DFT (LDA) predicts that BrF2K (#194) has a stiffness matrix element C44 of -3.71 GPa.
DFT-PBEsol predicts that MgZr2In (Fm-3m) has a volume per atom of 21.2 Å³ per atom.
MACE-MPA-0 (machine-learned potential) gives MgY2Zn (P4/mmm) a stiffness matrix element C44 of 40.24 GPa, a Poisson's ratio (Hill) of 0.269, a longitudinal sound velocity v_l (polycrystalline) of 4.243 km/s, an isotropic aggregate V_S of 2.385 km/s and a Debye temperature Θ_D from the average sound velocity of 269.3 K.
DFT-r2SCAN gives OPt4S3 (#121) a ΔH_f of -0.50 eV atom⁻¹.
PET-OMat-S (machine-learned potential) gives GeLi2Te4Zn (#82) a minimum optical phonon frequency ω_min at the Γ point (imaginary modes negative) of 42.56 cm^-1.
DFT-r2SCAN predicts that Mg2PAt (I-42d) has a static dielectric constant ε_0 of 9.2.
DFT-PBEsol predicts that ordered Rb0.5Na0.5O3 (#12) has a ΔH_f of -0.60 eV atom⁻¹.
DFT (LDA) predicts that barium titanium sulfide (BaTiS3) (#167) has a ΔH_f of -1.83 eV atom⁻¹.
B3PW91 gives Br3ClI2Rb2Zr (#42) a calculated E_g of 3.73 eV.
DFT-HSE06 predicts that ordered Cs0.2K0.2Na0.6H (#8) has a calculated E_g of 3.54 eV.
DFT-PBEsol predicts that Mo2NiPt (#47) has a ΔH_f of -0.17 eV atom⁻¹.
DFT-PBEsol predicts that ordered Al0.75Ga0.25P0.5As0.25Sb0.25 (#25) has a polycrystalline shear modulus in the Voigt-Reuss-Hill approximation of 39.63 GPa, a Hill-averaged Young's modulus of 100.4 GPa, a max. Γ phonon freq. (computed cell) of 403.3 cm^-1, a formation energy referenced to the Pmm2 phases of Ga4P2AsSb and Al4P2AsSb of 11.55 meV/atom, a Poisson's ratio (Hill) of 0.267 and an empirically predicted hardness H_V of 5.984 GPa.
As measured, NbTe2 (C2/m) has a volume of 26.20 Å³/atom (diffraction). HSE06+D3(BJ) gives 1T-niobium ditelluride a volume per atom of 23.9 Å³ per atom.
DFT-PBEsol predicts that InMg2NbO6 (#146) has a minimum optical phonon frequency ω_min at the Γ point (imaginary modes negative) of 161.1 cm^-1.
DFT-HSE06 predicts that B4ScY (#47) (1/1 SL) (remark: doubtful: it includes the strain energy of another functional's geometry) has a ΔH_f of -0.74 eV atom⁻¹.
DD-PBE0 predicts that Cl6In2NaSc (#146) has a calculated minimum direct band gap of 5.107 eV.